Computed values

formula; symmetry; system; experimental value; theory; remark; volume [Å³ per atom]
h-BN; -; uniaxially strained by +2% along [11-20]; unstrained BN (P63/mmc): volume = 9.04 Å³/atom (diffraction); rev-vdW-DF2; -; 9.1
W2V2SeTe7; Pm; -; -; optB88-vdW; -; 25.5
CdSiNSb; P3m1; under 1.5 GPa; -; LDA; -; 19.9
NaCl-type SnP; -; -; -; PBE+D3(BJ); -; 21.5
Ta3Co8Al; C2/m; under 4.5 GPa; -; GGA-PBEsol; -; 11.6
AgCuPdAl; F-43m; -; -; r²SCAN; -; 14.3
InBiC3N6; R3c; -; -; r²SCAN; -; 15.8
ZrSiO4; F-43m; -; ZrSiO4 (I41/amd): volume = 10.91 Å³/atom (diffraction); GGA-PBE; -; 23.7
Pb2HfSnO6; P4/mmm; -; -; GGA-PBEsol; -; 13.7
SrHfO3; P4mm; -; -; CHGNet 0.3.0 (machine-learned potential); doubtful; 14.2
CO2; P6422; -; CO2 (Pa-3): volume = 14.82 Å³/atom (150 K, diffraction); MACE-MPA-0 (machine-learned potential); -; 8.6
InGa3Te4; P3m1; -; -; PBE+D3(BJ); -; 31.0
CrVO4; P-421m; (100) biaxial strain, ε = -2.4%; unstrained CrVO4 (Cmcm): volume = 11.38 Å³/atom (diffraction); GGA-PBE; -; 9.7
HfO2; C2/m; -; HfO2 (P21/c): volume = 11.53 Å³/atom (diffraction); r²SCAN; -; 14.3
GeSi3O8; P-4m2; under 6 GPa; -; optB88-vdW; -; 17.3
MoP; P63/mmc; +3% uniaxial strain along [1-100]; unstrained MoP (P-6m2): volume = 14.35 Å³/atom (diffraction); GGA-PBEsol; -; 14.4
WTi3O8; C222; (010) biaxial strain, ε = -1.5%; -; GGA-PBEsol; -; 11.7
GaSb; -; -; -; revPBE+D3(BJ); -; 28.4
Ta3VSe10; Cm; -; -; GGA-PBE; -; 30.1
RuIr; P-6m2; (0001) biaxial strain, ε = -3.6%; -; CHGNet 0.3.0 (machine-learned potential); -; 13.9
Zr4Bi5P3; Pm; -; -; LDA; -; 23.3
Co3NiSi8; R-3m; +1% uniaxial strain along [11-20]; -; GGA-PBE; -; 13.0
orthorhombic Mo2C; -; (001) biaxial strain, ε = +1%; -; MACE-MPA-0 (machine-learned potential); -; 12.5
NiFe; R-3m; (0001) biaxial strain, ε = +0.5%; unstrained NiFe (P4/mmm): volume = 11.49 Å³/atom (diffraction); GGA-PBEsol; -; 10.9